DFT results

compound, symmetry, system, theory, remark, result, measured
NiGaS2BrCl, -, sheet, PBEsol, -, formation energy -0.6 eV/atom, -
tetradymite (Bi2Te2S), R-3m, "sheet, 2 layers", LDA (VWN), -, computed energy gap 0.6 eV, "bulk Bi2Te2S (R-3m): band gap = 0.22 eV (polycrystal, from the Seebeck coefficient against temperature)"
α-Ge3N4, -, "O replacing N (ON) (site 2 of 4), 1-in-16 replacement", HSE06, doubtful, total spin moment ms of the cell 0.000 Bohr magnetons; largest single-site spin moment (m_max) 0.000 Bohr magnetons, -
alpha-cristobalite GeO2 (001) surface, -, slab thickness = 5.5 Å, revPBE, -, E_vac − E_VBM 7.7 eV, -
orthorhombic InGa2P2As, "Imm2, orthorhombic", -, BLYP, -, hole conductivity effective mass (directional harmonic mean) 0.101 m_e, -
orthorhombic lead zirconium tin oxide Pb3ZrSn2O9, "Amm2, orthorhombic", -, LDA, -, computed energy gap 2.4 eV, -
orthorhombic tin silicide SnSi5 (010) surface, "Imm2, orthorhombic", "5.9 Å slab, dangling bonds saturated with H", LAK, -, computed direct band gap 1.600 eV, -
tetragonal SiC, "I-4m2, tetragonal", "In replacing Si (InSi), +0.5% biaxial strain in the (001) plane, 1/16 doping", PBE, -, lattice constant a 3.112 Å; c 4.460 Å; average nearest-neighbor distance at the 4-coordinate dopant site 2.147 Å; relative change in mean atomic volume 1.823 %, -
Hf2ZrTiO8, C2/m, -, PBE, -, lattice constant a 9.600 Å; b 6.356 Å; c 4.825 Å, -
monoclinic ordered In0.5Ga0.5Se0.5Te0.5, "Cm, monoclinic", -, PBE+D3(BJ), -, computed energy gap 0.1 eV, -
tetragonal barium niobium titanium oxide Ba2NbTiO6, "P4/mmm, tetragonal", -, PBEsol, -, "near-Fermi-level density of states (DOS, window half-width ≈ 0.4 eV) 0.202 states/eV per atom", -
orthorhombic niobium tungsten molybdenum sulfide NbWMo2S8, "Pmm2, orthorhombic", -, PBE+D3(BJ), -, "near-Fermi-level density of states (DOS, window half-width ≈ 0.4 eV) 0.227 states/eV per atom", -
orthorhombic zirconium niobium molybdenum nitride Zr2NbMoN4, "Pmm2, orthorhombic", "neutral missing Zr atom (VZr) (site 2 of 2), pure-element reservoirs, 32-atom supercell", SevenNet-0 (machine-learned potential), -, defect formation enthalpy ΔHf 3.0 eV, -
6H-ZnS, "P63mc, hexagonal", -, LDA, -, average volume per atom 19 Å³/atom, "ZnS (10-layer polytype, P63mc): volume = 19.76 Å³/atom (diffraction)"
orthorhombic Zn3PbSn2As2P4, "I212121, orthorhombic", -, PBE, -, alloy formation enthalpy from the P-4m2 parent compounds Zn3PbSn2P6 and Zn3PbSn2As6 2.628 meV atom⁻¹, -
monoclinic CdBiO2Cl, "P21/m, monoclinic", "atomically thin sheet, 1L", PBE+D3, -, formation energy -1.1 eV/atom, -
LiAlF4, -, "(110) film, about 9 Å thick, with Cl for the outermost F", HSE06@PBE, -, E_vac − E_VBM 9.2 eV, -
orthorhombic cobalt nickel silicide CoNiSi (100) surface, "Pmn21, orthorhombic", slab thickness = 3.7 Å, PBE, -, work function 4.7 eV, -
monoclinic HfZr2TiSO7, "C2, monoclinic", -, r2SCAN, -, computed energy gap 2.2 eV, -
monoclinic ordered AlSb0.5P0.5, "Cm, monoclinic", -, PBE, -, formation energy -0.4 eV/atom, -
orthorhombic titanium molybdenum tantalum sulfide TiMo2TaS8, "Pmm2, orthorhombic", "Cl replacing S (ClS) (next to 1 Mo and 2 Ti), 1-in-32 replacement", PBE+D3(BJ), -, "near-Fermi-level density of states (DOS, window half-width ≈ 0.4 eV) 0.473 states/eV per atom", -
B20 MnSi, -, -, PBE, -, magnetization M 0.5 Bohr magnetons per atom, saturation moment per atom = 0.2 μB (below Curie temperature)
orthorhombic NiCuAl2 intermetallic, "Imm2, orthorhombic", "(100) surface plane, slab thickness = 6.9 Å", PBEsol, -, mean nearest-neighbour distance 2.421 Å; slab thickness between the outermost nuclei 5.619 Å; minimum nearest-neighbour distance 2.370 Å, -
tetragonal lithium lutetium chloride Li2LuCl5 (100) surface, "I4/m, tetragonal", slab thickness = 8.1 Å, PBE, doubtful: it includes the strain energy of another functional's geometry, γ_surf 0.3 J m-2, -
trigonal Au3AgIn intermetallic, "P3m1, trigonal", "neutral Au-on-Ag antisite (AuAg), 30-site supercell", PBEsol, -, mean outward relaxation of the nearest neighbours around the defect -0.004 Å; maximum host-atom displacement 0.156 Å, -
tetragonal ordered Hf0.5Ti0.5C (110) surface, "P4/mmm, tetragonal", slab thickness = 11.2 Å, PBE, -, "near-Fermi-level density of states (DOS, window half-width ≈ 0.2 eV) 0.188 states/eV per atom", -
hcp Ag, P63/mmc, "(0001) surface, 16.4 Å film", SCC-DFTB (tight binding), -, γ_surf 1.1 J m-2, "Ag (Fm-3m): mean surface energy = 1.1 J/m² (solid-vapour, at the melting point)"
trigonal cesium rubidium zirconium fluoride CsRbZrF6, "P3m1, trigonal", -, PW91, -, computed energy gap 6.8 eV, -
rhombohedral aluminum niobium nitride AlNbN2 (11-20) surface, "R-3m, rhombohedral", slab thickness = 4.3 Å, PBE, -, work function 3.9 eV, -
tetragonal ordered Cd0.5Zn0.5O, "P-4m2, tetragonal", "neutral interstitial F atom (F_i), 32-site supercell", SCAN, -, total spin moment ms of the cell 1 Bohr magnetons; largest single-site spin moment (m_max) 0.268 Bohr magnetons, -
monoclinic ordered Sn0.9Si0.1, "Cm, monoclinic", "neutral missing Sn atom (VSn) (site 5 of 9), 30-atom supercell, Sn-rich conditions", PBEsol, -, defect formation enthalpy ΔHf 1.6 eV, -
monoclinic CoAl7 intermetallic, "P2/m, monoclinic", "(110) surface plane, slab thickness = 4.8 Å", r2SCAN, doubtful: it includes the strain energy of another functional's geometry, γ_surf 0.8 J m-2, -